MACE-MPA-0 (machine-learned potential) run on ordered Ta0.375Nb0.625P in Cm, monoclinic, Ge_P center (site 4 of 8), 1 out of 16 finished: substitutional energy = 1.55 eV
r²SCAN run on TiAl2 in Pmmn, orthorhombic, H_i[0] center, supercell of 24 atoms finished: electronic DOS in a window of about ±0.4 eV centered on the Fermi energy = 0.617 states/eV per atom
r²SCAN+rVV10 run on W3MoS5Te3 in P3m1, trigonal, V_S[0] center (site 1 of 5), relative to the pure elements, supercell of 36 atoms finished: formation energy = 3.77 eV
SG4 run on Nb2V3Al in P63/mmc, hexagonal, (10-10) slab, film thickness 8.4 Å finished: workfunction = 3.92 eV
r²SCAN run on Ti3Ir2Ge3 in P-62m, hexagonal, (10-10) slab, film thickness 6.1 Å finished: γ_surf = 2.10 J m⁻²
LDA run on AgCu2 in Fd-3m, cubic, Au_Ag center, 1 out of 8 finished: electronic DOS in a window of about ±0.4 eV centered on the Fermi energy = 0.314 states/eV per atom
HISS run on ScFe4As2 in P42/mnm, tetragonal, (100) slab, film thickness 10.4 Å finished: calculated VBM–CBM gap = 0.00 eV
MGGAC run on Co2Cu3Al2 in C2/m, monoclinic finished: electronic DOS in a window of about ±0.4 eV centered on the Fermi energy = 0.555 states/eV per atom
rev-vdW-DF2 run on TaSnS4 in C2/m, monoclinic finished: electronic DOS in a window of about ±0.4 eV centered on the Fermi energy = 0.317 states/eV per atom
PBEsol run on beryllium telluride (BeTe) in P42/mnm, tetragonal finished: calculated largest energy gap near the Fermi level = 1.840 eV, calculated HOMO-LUMO gap = 1.840 eV [observed: BeTe (zincblende, F-43m): band gap = 2.7 eV]
r²SCAN run on Ag8Sb in I4/mmm, (100) surface, 13.0 Å film finished: average nearest-neighbor distance ⟨d_NN⟩ = 2.834 Å, film thickness (nucleus to nucleus) = 11.46 Å, shortest nearest-neighbor distance = 2.763 Å
HSE12 run on RuPN in Pmn21 finished: calculated VBM–CBM gap = 0.77 eV
PBEsol run on Ba4SbBr5 in C2/m, monoclinic, (110) slab, film thickness 14.2 Å finished: ionisation energy = 3.91 eV
DD-RSH-CAM run on Ga3AlSe3S in P3m1, trigonal, Te_Se center (site 6 of 6), 1 out of 18 finished: calculated largest energy gap near the Fermi level = 2.159 eV, calculated HOMO-LUMO gap = 2.159 eV
PBEsol run on NaTiAlTaO6 in R3 finished: bulk modulus K = 130 GPa
PBEsol run on V2RhPt5 in Pbam, orthorhombic, Ni_Pt center (site 1 of 3), 1 out of 20 finished: electronic DOS in a window of about ±0.4 eV centered on the Fermi energy = 1.050 states/eV per atom, spin polarization near the Fermi level = 54.27 %, total spin magnetic moment of the cell = 7.053 μB, maximum site-projected spin moment = 1.197 μB